Simulation summary

La on the Sr site in Pt₃RhSi₄Sr₂ in #115 (site fraction 1/8) was studied in HSE12, where its density of states within about 0.4 eV of the Fermi level equals 0.319 states/eV per atom. A neutral vacant Pd site in MgPdSi₂Sr in #119 (25-atom simulation cell) was studied in HSE06 hybrid DFT, where its density of states within about 0.4 eV of the Fermi level equals 0.259 states/eV per atom. Within HSE06 hybrid DFT, the (10-10) surface of Y3Pd2Zn in P-3m1 (8.5 Å film) is found to have a density of states within about 0.2 eV of the Fermi level of 0.501 states/eV per atom. Within r²SCAN-L, Be on the Mn site in AlMn in #221 (doped with 25% beryllium) is found to have a density of states within about 0.4 eV of the Fermi level of 0.786 states/eV per atom, a spin polarisation near the Fermi level of -52.24 %, a net spin moment of the cell of 4.851 μB and a largest spin moment on one atom of 1.726 μB. Within GGA-PBEsol, ordered Ba₀.₅Sr₀.₅Sn₂O₃ in #38 is found to have a formation energy of -1.90 eV per atom. a Br₃K(010) slab in #2 (12.3 Å thick layer) was studied in HSE12, where its electron affinity equals 4.58 eV. The (001) surface of Pd2InSb in P21/c (15.4 Å film) was studied in GGA-PBEsol, where its density of states within about 0.2 eV of the Fermi level equals 0.382 states/eV per atom. Within HSE06 hybrid DFT, MgPbSnTe₄Zn in #10 is found to have a calculated band gap of 0.00 eV. Within r2SCAN meta-GGA, Co2PtTe6 in P-31m is found to have a formation energy of -0.26 eV per atom. Within r²SCAN+rVV10, Mg on the In site in CoIn₂Zr₆ in #189 (doped with 16.7% magnesium) is found to have a density of states within about 0.4 eV of the Fermi level of 1.076 states/eV per atom. Au₃BiSb₂Sn₃ in #1 was studied in r2SCAN meta-GGA, where its calculated band gap equals 0.00 eV. a Ge₅Si(010) slab in #11 (6.0 Å layer with hydrogen surface passivation) was studied in HSE06 hybrid DFT, where its electron affinity equals 2.88 eV. Within HSE06 hybrid DFT, ordered Ba₀.₅Sr₀.₅Al₂Ge₂ in #65 is found to have a calculated band gap of 0.00 eV. an In₄Mg₅Pd₄(101) slab in #87 (9.9 Å thick layer) was studied in HISS, where its work function equals 3.75 eV. Cd₂Mg₃O₆Zn in #8 was studied in SCAN+rVV10, where its hole mass (harmonic mean over directions) equals 1.000 m_e. a Ta₄TiW₅(110) slab in #123 (4.5 Å thick layer) was studied in GGA-PBEsol, where its work function equals 4.69 eV. a MoPt₅(010) slab in #65 (17.7 Å thick layer) was studied in GGA-PBEsol, where its density of states within about 0.2 eV of the Fermi level equals 1.242 states/eV per atom. I on the Se site (next to 2 Al) in AlLaSe₃ in #12 (site fraction 1/18) was studied in r2SCAN meta-GGA, where its lattice constant a equals 12.85 Å, its lattice constant b equals 9.429 Å, its lattice constant c equals 4.433 Å, its mean distance from the doped site to its 2 nearest neighbours equals 3.138 Å and its change in volume per atom equals 0.802 %. Within HSE06 hybrid DFT, NiAs-type AlAs in P63/mmc is found to have a density of states within about 0.4 eV of the Fermi level of 0.152 states/eV per atom. The (100) surface of Ca2B2SiO7 in P-421m (10.6 Å film) was studied in r2SCAN meta-GGA, where its calculated smallest direct gap equals 5.430 eV. Within GGA-PBEsol, Sb on the Sn site (next to 1 Pt and 1 Sn) in PtSn₃Sr₃ in #2 (site fraction 1/12) is found to have a density of states within about 0.4 eV of the Fermi level of 0.439 states/eV per atom. Within HSE06 hybrid DFT, the (010) surface of HfSb2 in Pnnm (18.7 Å film) is found to have a calculated band gap of 0.00 eV. Cu₁₂Pt₃Rh in #123 was studied in DFT-LDA (remark: doubtful: it includes the strain energy of another functional's geometry), where its formation energy equals -0.07 eV per atom. an Al₂Cu₄Sr₃(110) slab in #12 (12.0 Å thick layer) was studied in HSE06 hybrid DFT, where its work function equals 2.79 eV. Within r2SCAN meta-GGA, C₂GeNb₄Sb in #187 is found to have a lattice constant a of 3.321 Å, a lattice constant c of 12.70 Å, a density of 8.080 g/cm³, a mean distance to the nearest neighbour of 2.367 Å and a shortest distance between two atoms of 2.213 Å. In experiments on CuO2Sr (P4/mmm), a = 3.926, c = 3.432 Å (powder). tetragonal CuO₂Sr was studied in r2SCAN meta-GGA, where its lattice constant a equals 3.906 Å and its lattice constant c equals 3.446 Å. Within r2SCAN meta-GGA, a MoNTa(110) slab in #129 (8.7 Å thick layer) is found to have a mean distance to the nearest neighbour of 2.148 Å, a distance between the film's outermost nuclei of 6.729 Å and a shortest distance between two atoms of 2.076 Å. AgLaPt₄ in #216 was studied in r²SCAN-L, where its density of states within about 0.4 eV of the Fermi level equals 0.597 states/eV per atom. Within r²SCAN+SOC, a neutral vacant Ta site (9-fold site) in B₂PTa₅ in #69 (pure-element reservoirs, 32-atom supercell) (remark: doubtful: it includes the strain energy of another functional's geometry) is found to have a formation energy of 4.40 eV. A neutral vacant Sb site (site 1 of 6) in ordered In₀.₃₇₅Ga₀.₆₂₅Sb in #25 (pure-element reservoirs, 32-atom supercell) was studied in AM05 (remark: doubtful: it includes the strain energy of another functional's geometry), where its formation energy equals 2.76 eV. GaPt₂SbTi₂ in #122 was studied in r²SCAN+rVV10, where its calculated widest gap near the Fermi level equals 0.937 eV and its calculated gap between filled and empty levels equals 0.937 eV. an As₆Ca₃HfSc₂(010) slab in #12 (17.7 Å thick layer) was studied in r²SCAN+SOC, where its calculated band gap equals 0.00 eV.